Simulation summary

Crystal & Space group & Case & Method & Remark & Theoretical smallest direct gap [eV] & lab value \\
\hline
BiSbSeTe2 & R3m & sheet, 2 layers & revPBE+D3(BJ) & - & 0.542 & - \\
rhombohedral Al$_4$C$_3$(10$\bar{1}$1) slab & R$\bar{3}$m & 5.8 Å thick film & GGA-PBEsol & - & 1.918 & - \\
AuLiTe$_4$(010) slab & P2/c & 8.8 Å thick film & PBE+D3(BJ) & - & 0.824 & - \\
B$_3$AlP$_2$As$_2$(010) slab & Cm & 3.4 Å thick film & HSE06+D3(BJ) & - & 2.072 & - \\
AlN(110) slab & F$\bar{4}$3m & 10.8 Å thick film & HSE06@PBE & - & 4.106 & AlN (F-43m): smallest direct gap 5.93 eV (film, spectroscopic ellipsometry) \\
β-Y$_2$Si$_2$O$_7$(110) slab & C2/m & 10.8 Å thick film & vdW-DF-cx & - & 4.325 & - \\
Sn$_2$SeS$_3$ & P$\bar{3}$m1 & isolated sheet, 1-layer & PBE+D3(BJ) & - & 1.239 & - \\
Ga$_2$AlAs$_3$ & Imm2 & - & HSE06@PBE & - & 1.619 & - \\
TlGaSeTe & R3m & sheet, 2 layers & HSEsol & - & 1.011 & - \\
In3GaAlSb5 & R3m & (11-20) surface, 6.8 Å film & GGA-PBEsol & doubtful: the gap is so narrow that the bands may be crossed or inverted & 0.387 & - \\
In2GaAlO6 & R-3 & - & GGA-PBE & - & 2.025 & - \\
orthorhombic tridymite (SiO$_2$) & C222$_1$ & (110) slab, 13.1 Å thick film & WC & - & 1.655 & bulk SiO2 (P42/mnm): optical gap 8.75 eV (single crystal, 290 K, optical absorption threshold) \\
Fe2PAsSe6 & Cm & sheet, 1 layer & rev-vdW-DF2 & doubtful: the gap is so narrow that the bands may be crossed or inverted & 0.260 & - \\
KMgBi & P4/nmm & (100) surface, 12.2 Å film & HSE06@PBE & - & 0.896 & bulk KMgBi (P4/nmm): band gap 0.02 eV (single crystal, 5.2 K, scanning tunnelling spectroscopy) \\
SnSiO4 & P-421m & (100) surface, 11.3 Å film & HSE06+D3(BJ)-ATM & - & 3.635 & - \\
ferroelectric LiTaO$_3$(11$\bar{2}$0) slab & R3c & 10.4 Å thick film & HSE & - & 5.032 & bulk LiTaO3 (R3c): smallest direct gap 4.9 eV (298 K) \\